compound; space group; system; method; remark; result; expt.
MnFePtNi; P4mm; -; rSCAN; "not the ground state; doubtful: it includes the strain energy of another functional's geometry"; formation enthalpy -0.23 eV per atom; -
ScPtCu2; P4/mmm; -; r²SCAN+SOC; -; N(E) within ~0.2 eV of EF 0.594 states/eV per atom; -
HfCuPb; Pnma; -; LDA; -; N(E) within ~0.4 eV of EF 0.546 states/eV per atom; -
AgInSn; R3m; -; PBEsol; doubtful: it relaxed to a cell whose proportions differ from the given one's by over 8%; atomic volume 22.4 A^3/atom; -
Cd3Mg3TeS3Se2; Cm; -; r²SCAN; -; computed direct band gap 1.718 eV; -
Ag3TlZrS4; P-43m; +0.5% biaxial strain in the (001) plane; HSE06; -; "computed direct band gap 3.464 eV; directionally averaged hole effective mass (harmonic mean) 0.815 m₀; strain energy 0.204 meV per atom; half-trace of the in-plane stress tensor (compression negative) 0.289 GPa"; -
Rh3Co13; Cmm2; -; BEEF-vdW; -; magnetic moment 1.44 Bohr magnetons per atom; -
ordered TlO3Br0.5Cl0.5; R3m; -; r²SCAN; -; atomic volume 17.5 A^3/atom; -
Co2AuCuN; P4/mmm; -; PET-OMat-S (machine-learned potential); not the ground state; "Hill shear modulus 70.76 GPa; E_VRH 186.9 GPa; highest Gamma-point phonon wavenumber of the calculated cell 551.5 cm^-1; Poisson's ratio from the Hill-averaged bulk and shear moduli 0.321; polycrystalline longitudinal elastic wave velocity vl 4.869 km/s; isotropic aggregate VS 2.501 km/s"; -
TaPtSi; F-43m; -; RPA@r²SCAN; -; ΔE (vs. Pnma phase) 429.9 meV per atom; -
ordered Cu2ZrTe2.5S0.5; Cm; +1.5% biaxial strain in the (001) plane; HSE06; -; atomic volume 25.0 A^3/atom; -
ordered Sn0.2Ge0.8Se; C2/m; -0.5% uniaxial strain along [100]; r²SCAN; -; atomic volume 23.2 A^3/atom; -
Co5Ga3; Cmmm; -; BLYP; doubtful: it includes the strain energy of another functional's geometry; formation enthalpy 0.03 eV per atom; -
RhIn3; P42/mnm; +1.5% biaxial strain in the (110) plane; r²SCAN; -; "a-axis lattice constant 7.055 Å; lattice parameter c 7.295 Å; crystallographic density Dx 8.185 g/cm^3; mean nearest-neighbor separation 2.672 Å; shortest In–neighbor distance in the first coordination shell 2.639 Å; maximum first-shell In–neighbour separation r_max 2.805 Å"; unstrained RhIn3 (P42/mnm): a = 6.983, c = 7.111 Å (single crystal, single-crystal XRD)
AgCNS; C2/c; +1.5% uniaxial strain along [100]; HSE06; -; computed direct band gap 3.828 eV; -
Y4Co3Pt; P4/mmm; -; PBEsol+SOC; -; computed energy band gap 0.00 eV; -
ZrAu3; Pmmn; +3% biaxial strain in the (010) plane, other dimensions held; OFR2; -; computed energy band gap 0.00 eV; -
SrNiSn3; I4mm; -; r²SCAN; -; "a-axis lattice constant 4.752 Å; lattice parameter c 10.89 Å; crystallographic density Dx 6.787 g/cm^3; mean nearest-neighbor separation 2.714 Å"; a = 4.74, c = 10.88 Å (single crystal, single-crystal X-ray diffraction)
Cu2TeI6; R-3; -; mBJ; -; average electron effective mass 2.29 m₀; -
PbCdSnS3; P3m1; -; r²SCAN+SOC; doubtful: it includes the strain energy of another functional's geometry; formation enthalpy -0.55 eV per atom; -
CrAu3; Pm-3m; -2% biaxial strain in the (001) plane; TM; -; magnetic moment 1.12 Bohr magnetons per atom; -
NbNi3; Pmmn; +0.75% shear strain between [010] and [100]; BEEF-vdW; -; N(E) within ~0.2 eV of EF 0.649 states/eV per atom; -
Au2CuAgIn4Te8; Amm2; +3% biaxial strain in the (001) plane, other dimensions held; PET-OMat-S+D3(BJ) (machine-learned potential); -; "strain energy 16.20 meV per atom; half-trace of the in-plane stress tensor (compression negative) 2.515 GPa"; -
NiAg; Pmma; spins alternating (010) planes; HSE06; -; "N(E) within ~0.4 eV of EF 0.277 states/eV per atom; largest on-site spin moment 0.958 Bohr magnetons"; -